First-principles data

germanium monosulfide in R3m / SCAN (remark: doubtful) / theoretical band gap: 0.53 eV; vs experiment: GeS (orthorhombic layered alpha-GeS, Pnma): band gap 1.69 eV (0 K, optical absorption)
baddeleyite (zirconia), (010) surface, 13.1 Å thick layer / HSE06@PBE / theoretical band gap: 3.50 eV; vs experiment: bulk ZrO2 (P21/c): band gap 5.5 eV
CdGeSe3 in R3m, ultrathin sheet, 2-layer / optB86b-vdW / theoretical band gap: 0.00 eV
2H-WSSe, ultrathin sheet, 2-layer / HSE06@PBE / theoretical band gap: 1.52 eV; vs experiment: WSSe (P3m1): optical gap 1.84 eV (film, 1 layer, photoluminescence band centre)
lithium aluminum disulfide in R3m / GW (G₀W₀@PBE) / theoretical band gap: 3.17 eV
AlBN2 in Cm / GGA-PBE / theoretical band gap: 2.99 eV
Mn2P2As3Cl3 in P31m, sheet, 1 layer / GGA-PBEsol / theoretical band gap: 0.00 eV
Hg5S4Se in I-4m2, (100) surface, 6.3 Å film / GGA-PBEsol / theoretical band gap: 0.72 eV
gudmundite (FeSbS) / GW (G₀W₀@PBE) / theoretical band gap: 0.94 eV
Zn6SSe5 in Cm, (010) surface, 6.0 Å thick layer / GLLB-SC / theoretical band gap: 3.54 eV
CoNi2Cu3 in Pmmm, (110) surface, 4.1 Å thick layer / GGA-PBEsol / theoretical band gap: 0.00 eV
alpha-tin selenide, ultrathin sheet, 1-layer / rev-vdW-DF2 / theoretical band gap: 0.92 eV; vs experiment: SnSe (alpha phase, Pnma): band gap 1.4 eV (few layers, film, 6 layers, 4.2 K, scanning tunneling spectroscopy)
HfTa2Ge2Si4 in C222 / WC / theoretical band gap: 0.00 eV
ZnInAlO4 in Imma / AM05 / theoretical band gap: 2.23 eV
rutile (titanium dioxide) / rVV10 / theoretical band gap: 1.89 eV; vs experiment: band gap 3.1 eV (rutile, bulk)
matlockite-type BaFCl in P4/nmm, (100) surface, 6.6 Å film / HSE06@PBE / theoretical band gap: 5.98 eV